Ga2NP (P3m1), (11-20) surface, 3.5 Å film
functional: r²SCAN
theoretical band-gap energy: 2.60 eV

rhombohedral MgSiO$_{3}$ (R32)
functional: RPBE+D3
theoretical band-gap energy: 4.95 eV
experimental value: MgSiO3 (enstatite, Pbca): band gap = 8.8 eV (300 K, normal-incidence specular reflectance)

monoclinic Sn$_{2}$GeSiO$_{8}$ (P2), In substitutional on Ge, 1 of 4 replaced
functional: GGA-PBEsol
total spin magnetic moment of the cell: 1 μB
maximum site-projected spin moment: 0.090 μB

orthorhombic AgInBi(100) surface (Imm2), thickness t = 8.0 Å
functional: r²SCAN
remark: doubtful: it includes the strain energy of another functional's geometry
γ$_{surf}$: 0.26 J/m2

Si3GeSn2 (P3m1)
functional: GGA-PBE
elastic stiffness constant C$_{44}$: 36.22 GPa

ilmenite-type ZnSnO$_{3}$ (R-3)
functional: SCAN
remark: doubtful: it includes the strain energy of another functional's geometry
formation energy: -1.77 eV per atom

orthorhombic Al$_{4}$CO$_{4}$ (Cmc2$_{1}$)
functional: GGA-PBEsol
V/N: 12.5 A^3/atom
experimental value: volume = 12.46 Å³/atom (diffraction)

monoclinic Au$_{3}$Ag(010) surface (C2/m), thickness t = 7.2 Å
functional: GGA-PBEsol
density of states within about 0.2 eV of the Fermi energy: 0.301 states/eV per atom

WMoO6 (P4mm)
functional: BLYP
theoretical HOMO-LUMO energy gap ΔE$_{HL}$: 0.070 eV

Ti2VPt (Fm-3m), neutral Pt vacancy, 32-atom cell, from the pure elements
functional: GGA-PBE
remark: doubtful: it includes the strain energy of another functional's geometry
ΔE$_{f}$: 4.14 eV

SiGe (Pmma), (001) surface, 5.5 Å film, hydrogen-capped
functional: HSEsol
theoretical lowest direct bandgap: 2.659 eV

CdZnO2 (R3m), Al substituting for Cd, 1 in 7
functional: GGA-PBE
theoretical max. energy gap near E$_{F}$: 0.211 eV
theoretical HOMO-LUMO energy gap ΔE$_{HL}$: 0.000 eV

orthorhombic RbTlTe (Pnma)
functional: PET-OMat-S (machine-learned potential)
V/N: 45.3 A^3/atom

rhombohedral TaWMoN$_{3}$ (R3), Nb substitutional on W, biaxial ε$_{∥}$ = +0.75% on (0001), doping level 1/4
functional: GGA-PBE
lattice parameter along the a axis: 5.068 Å
c-axis lattice parameter: 8.587 Å
mean dopant–neighbour distance over the 6 closest atoms: 2.231 Å
relative variation of the volume per atom: 0.117 %

ZrTiSi2 (Pmn21), (010) surface, 13.5 Å film
functional: GGA-PBE
nearest-neighbor distance averaged over all atoms: 2.523 Å
slab thickness between the outermost nuclei: 11.98 Å
smallest interatomic separation: 2.416 Å

monoclinic Cd$_{3}$ZnO$_{4}$(010) surface (C2/m), thickness t = 8.2 Å
functional: r2SCAN0+D4
remark: doubtful: the step to a band edge, which was taken from another method's bands, may not hold here
theoretical band-gap energy: 1.65 eV
experimental value: bulk Cd3ZnO4 (alloy, Fm-3m): optical gap = 2.8 eV